{"compound": "Sn2Te3", "space_group": "No. 166", "method": "r²SCAN+rVV10", "computed band gap Eg [eV]": 0.00}
{"compound": "RhGa15Ge4Sb8Te4", "space_group": "No. 8", "system": "(110) facet", "method": "r2SCAN", "specific surface energy [J/m2]": 0.62}
{"compound": "Ag3InAl2Te6", "space_group": "No. 82", "method": "HSE06+D3", "computed direct gap Eg^dir [eV]": 1.84, "computed SOC-corrected band gap [eV]": 1.63, "calculated density [g/cm^3]": 5.76, "E_compound − E_competing phases [meV/atom]": 1}
{"compound": "MoP", "space_group": "P-6m2", "system": "(10-11) surface", "method": "RPBE", "DFT-RPBE adsorption energy E_ads of C [eV]": 2.14}
{"compound": "LiCa3Co16O32", "space_group": "P1", "method": "r²SCAN+U", "computed band gap Eg [eV]": 1.08}
{"compound": "ordered GeTe0.5Se0.5", "space_group": "No. 6", "system": "interstitial Co atom", "method": "r²SCAN+rVV10, against HSE06's band edges", "acceptor ionisation energy (EA − EV) [eV]": 0.08, "depth of the deepest CTL from the closest band edge [eV]": 0.08}
{"compound": "Sc11Nb3O24", "space_group": "P1", "system": "(12-1) surface", "method": "r²SCAN+rVV10", "remark": "a learned potential puts a cut that couldn't be used 0.21 J/m² lower", "electron affinity (semilocal DFT) [eV]": 3.34, "ionisation potential from a semi-local functional [eV]": 7.06}
{"compound": "Rh3SnB", "space_group": "P4/mbm", "method": "r2SCAN", "average volume per atom [Å3/atom]": 13.9}
{"compound": "AgVF6", "space_group": "No. 12", "method": "r2SCAN", "magnetization M [μ_B/atom]": 0.00}
{"compound": "Y2Ge5", "space_group": "Pmmn", "method": "r2SCAN", "modulus of rigidity (G) [GPa]": 54, "E [GPa]": 133}
{"compound": "CsLu3Cu2Te6", "space_group": "P-3m1", "method": "r²SCAN+rVV10", "calculated density [g/cm^3]": 7.04, "E_compound − E_competing phases [meV/atom]": 71, "E_coh [eV atom⁻¹]": 4.26}
{"compound": "LiSi2N3", "space_group": "No. 36", "method": "HSE06", "magnetization M [μ_B/atom]": 0.00}
{"compound": "L10 CuAu", "method": "r2SCAN", "modulus of rigidity (G) [GPa]": 28, "E [GPa]": 80, "lab value": "CuAu (fcc, Fm-3m): Young's modulus 102.97 GPa (polycrystal)"}
{"compound": "Y4Ga2O", "space_group": "No. 139", "method": "r2SCAN", "modulus of rigidity (G) [GPa]": 52, "E [GPa]": 127}
{"compound": "Sc5GeS4", "space_group": "No. 87", "method": "r²SCAN+rVV10", "magnetization M [μ_B/atom]": 0.00}
{"compound": "Gd3AsS2", "space_group": "No. 164", "method": "r2SCAN", "modulus of rigidity (G) [GPa]": 56, "E [GPa]": 138}
{"compound": "Hg3Cd8RuSe12", "space_group": "No. 1", "method": "HSE06", "computed band gap Eg [eV]": 0.90}
{"compound": "ScBC", "space_group": "No. 194", "method": "r2SCAN", "calculated density [g/cm^3]": 4.20, "E_compound − E_competing phases [meV/atom]": 45, "E_coh [eV atom⁻¹]": 6.60, "density of states at the Fermi level [per eV per atom]": 0.12}
{"compound": "Zr4N", "space_group": "No. 64", "system": "(221) facet", "method": "PBEsol", "WF [eV]": 3.79}
{"compound": "monoclinic bismuth scandium oxide", "system": "interstitial Co atom", "method": "the study of a defect (r²SCAN, against HSE06's band edges)", "defect formation energy for a midgap Fermi level, minimized over the allowed atomic chemical potentials [eV]": 1.41, "energy to form the interstitial from its elemental reservoir at a mid-gap Fermi level [eV]": 1.08}
{"compound": "Sc3SiS2", "space_group": "No. 12", "method": "r2SCAN", "magnetization M [μ_B/atom]": 0.00}
{"compound": "Ge2Te2S", "space_group": "No. 43", "method": "HSE06", "computed band gap Eg [eV]": 2.19}
{"compound": "Zr4V4Ni3Ru", "space_group": "Pm", "method": "r2SCAN", "average volume per atom [Å3/atom]": 15.6}
{"compound": "BaAg6F12", "space_group": "R-3m", "method": "r2SCAN", "calculated density [g/cm^3]": 6.07, "E_compound − E_competing phases [meV/atom]": 18, "E_coh [eV atom⁻¹]": 3.28}
{"compound": "K2P3", "space_group": "Fddd", "method": "HSE06", "computed band gap Eg [eV]": 1.65}
{"compound": "wurtz-stannite Li2CdSnS4", "method": "r²SCAN+rVV10", "electron density-of-states effective mass [m_e]": 0.29, "hole density-of-states effective mass [m_e]": 2.17, "minimum CB to CB+1 separation ΔE_min around the CBM [eV]": 0.51, "electron effective mass in the lightest direction [m_e]": 0.24, "effective electron mass mn* in the direction of largest mass [m_e]": 0.35, "splitting between the spin-up and spin-down conduction band minima [eV]": 0.00}
{"compound": "V6SiC4", "space_group": "No. 194", "method": "r2SCAN", "ΔHf [eV atom⁻¹]": -0.58}
{"compound": "La2SbO2", "space_group": "I4/mmm", "system": "(102) surface", "method": "r2SCAN", "WF [eV]": 3.14}
{"compound": "Pd2S", "space_group": "No. 62", "method": "r2SCAN", "calculated density [g/cm^3]": 8.47, "E_compound − E_competing phases [meV/atom]": 190, "E_coh [eV atom⁻¹]": 3.87, "density of states at the Fermi level [per eV per atom]": 0.46}
{"compound": "gamma-indium sesquiselenide", "method": "HSE06", "ΔHf [eV atom⁻¹]": -0.65, "lab value": "In2Se3 (phase not stated): formation enthalpy -326.4 kJ/mol (298.15 K)"}
{"compound": "lanthanum dititanate", "space_group": "No. 36", "method": "HSE06", "optical dielectric constant": 4.69, "frequency of the lowest Γ-point optical mode [cm^-1]": 42, "highest zone-centre vibrational frequency including the LO shift [cm^-1]": 862}
{"compound": "alpha-PdSn2", "method": "LDA", "ΔHf [eV atom⁻¹]": -0.43, "lab value": "formation enthalpy -150 kJ/mol, or -0.518 eV per atom (at 300 K, by direct drop calorimetry)"}